Simulation summary

Au2ZnSiSe2Te2 (space group C2)
functional: AM05
cell volume per atom: 25.5 Å³/atom

Sn4Si3C (space group P3m1), +1.5% biaxial strain parallel to (0001)
functional: GFN1-xTB (tight binding)
cell volume per atom: 23.7 Å³/atom

Al2SSe2 (space group Imm2)
functional: r²SCAN
cell volume per atom: 24.4 Å³/atom

Si5C (space group P3m1), external pressure of 6 GPa
functional: HSE
cell volume per atom: 15.9 Å³/atom

Pt2PdSn (space group P4/mmm)
functional: HSE03
cell volume per atom: 16.1 Å³/atom

Be3Zn2SeTe4 (space group R3m), uniaxial [11-20] strain of -1.5%
functional: PET-MAD-S 1.6 (machine-learned potential)
cell volume per atom: 23.6 Å³/atom

Cs2H2SSe (space group P1)
functional: r²SCAN
cell volume per atom: 32.8 Å³/atom

PtRhCuAl3 (space group Pmm2)
functional: HISS
cell volume per atom: 16.1 Å³/atom

PbGa2S2Se2 (space group Cccm)
functional: r²SCAN+rVV10
cell volume per atom: 24.6 Å³/atom

BaLaAgS3 (space group Cmcm), uniaxial [001] strain of +3%
functional: vdW-DF-C09
cell volume per atom: 25.6 Å³/atom

NaP3 (space group I4/mcm)
functional: DFT-LDA
cell volume per atom: 22.4 Å³/atom

TlPbI3 (space group R-3)
functional: GGA-PBEsol
cell volume per atom: 44.8 Å³/atom
experimental value: TlPbI3 (Cmcm): volume = 40.81 Å³/atom (diffraction)

Mg3HgS2SeTe (space group Cm)
functional: HSE
cell volume per atom: 26.9 Å³/atom

Ta3VW2C3 (space group P3m1)
functional: GGA-PBEsol
cell volume per atom: 12.7 Å³/atom

BaPt2Zn2 (space group I4/mmm), at 3 GPa
functional: DFT-LDA
cell volume per atom: 19.1 Å³/atom

Ba3Mg2As4 (space group C2/m), external pressure of 4.5 GPa
functional: PET-OMAD-S+D3(BJ) (machine-learned potential)
cell volume per atom: 25.2 Å³/atom

TiNiSn (space group P63/mmc)
functional: GGA-PBEsol
cell volume per atom: 15.4 Å³/atom
experimental value: TiNiSn (F-43m): volume = 17.47 Å³/atom (diffraction)

NaCdPO4 (space group I-4)
functional: WC
cell volume per atom: 15.6 Å³/atom
experimental value: NaCdPO4 (Pna21): volume = 12.71 Å³/atom (diffraction)

CdV2O6 (cadmium metavanadate) (space group Amm2)
functional: GGA-PBEsol
cell volume per atom: 17.0 Å³/atom
experimental value: CdV2O6 (C2/m): volume = 12.01 Å³/atom (diffraction)

ScAuPb (space group F-43m)
functional: GGA-PBEsol
cell volume per atom: 23.2 Å³/atom

CoNiCuSn2 (space group P3m1)
functional: r²SCAN+rVV10
cell volume per atom: 15.4 Å³/atom

Ag3AuS2 (space group R-3m)
functional: HSE
cell volume per atom: 26.3 Å³/atom
experimental value: Ag3AuS2 (P4132): volume = 19.13 Å³/atom (diffraction)

Pd2B (space group Pnnm), -3.6% biaxial strain parallel to (100)
functional: r²SCAN-L
cell volume per atom: 12.7 Å³/atom
experimental value: unstrained Pd2B (Pnnm): volume = 12.47 Å³/atom (diffraction)

Y2N (space group I41/amd)
functional: HSE
cell volume per atom: 20.7 Å³/atom